compound & symmetry & case & theory & remark & result & lab value \\
\hline
LuCu$_{2}$In & Fm$\bar{3}$m & lattice parameters set to LuAu$_{2}$In values & vdW-DF-C09 & - & calculated E$_{gap}$ 0.00 eV & - \\
rocksalt strontium monoxide & - & - & DFT (PBE) & without LO-TO splitting & maximum zone-center phonon frequency (no LO-TO splitting) 191 cm⁻¹ & highest zone-centre phonon = 224.2 cm⁻¹ (TO mode) \\